Calculated properties

CuPt-ordered In2PAs, -0.5% uniaxial strain parallel to [0001] by DFT-PBEsol -> V/N 26.7 Å^3/atom
InPdY (F-43m, No. 216) by DFT-r2SCAN -> DOS within ~0.2 eV of EF 1.385 states/eV per atom, average vF 2.798 10⁵ m/s
MoSc2N2O2 (P-6m2, No. 187) by DFT-PBEsol -> DOS within ~0.2 eV of EF 0.387 states/eV per atom
Al2GaN3 (P3m1, No. 156), +2% uniaxial strain parallel to [0001] by DFT-PBEsol -> lowest q = 0 optical phonon frequency ν_opt (minus sign if imaginary) 144.0 cm⁻¹, orientationally averaged electronic relative permittivity εr,∞ 5.032, direction-averaged n(0) 2.243, birefringence (ne − no) 0.021 [measured: Al2GaN3 (alloy, P63mc): refractive index 2.174 (film, in the basal plane, prism coupling at 632.8 nm)]
ZrNbN2 (P4/mmm) by DFT-PBE -> electronic density of states at the Fermi level N(EF) 0.413 states/eV per atom, average vF 9.010 10⁵ m/s
beta-Si3N4 (P63/m), +3.6% uniaxial strain along [1-100] by DFT-r2SCAN -> V/N 10.6 Å^3/atom [measured: unstrained Si3N4 (P63/m): volume 10.40 Å³/atom (295 K, diffraction)]
metallic silver (R-3m, No. 166) by revTPSS -> calculated bandgap 0.00 eV [measured: Ag (phase not stated): band gap 0 eV (a metal, no gap)]
Li4LaCaGe4 (C2/m, No. 12) by PET-OMAD-S (machine-learned potential) -> bulk elastic modulus 41 GPa